Calculated properties

compound  symmetry  observed  theory  result
monoclinic HfO7Si2Tl2  P21/m  -  HSE06  calculated lowest direct bandgap 5.03 eV; calculated E_gap with SO coupling 4.73 eV; calculated direct gap E_g,dir with spin-orbit coupling included 4.81 eV
Cs2CaH2F2  I4/mmm  -  HSE06  calculated lowest direct bandgap 4.57 eV; calculated E_gap with SO coupling 4.57 eV
monoclinic HgITe  C2/m  -  HSE06  calculated lowest direct bandgap 1.61 eV; calculated E_gap with SO coupling 1.25 eV; calculated direct gap E_g,dir with spin-orbit coupling included 1.55 eV
orthorhombic MgSb2Sr2  Cmc21  -  r2SCAN+rVV10  calculated lowest direct bandgap 1.40 eV; calculated E_gap with SO coupling 1.01 eV
CaCdO2  P4/mmm  Cd0.5Ca0.5O (alloy, Fm-3m): optical gap = 2.83 eV  r2SCAN  calculated lowest direct bandgap 1.86 eV
tetragonal AlIn3Sb4  I-42m  -  GW (G0W0@r2SCAN)  calculated lowest direct bandgap 0.82 eV; quasi-particle pole strength at the valence band top 0.75; quasi-particle pole strength at the conduction band bottom 0.77; calculated E_gap with SO coupling 0.60 eV; calculated direct gap E_g,dir with spin-orbit coupling included 0.60 eV
triclinic Br8NaTc2  P-1  -  HSE06  calculated lowest direct bandgap 1.17 eV
tetragonal O4Pu3Te  P4/mmm  -  HSE06  calculated lowest direct bandgap 0.45 eV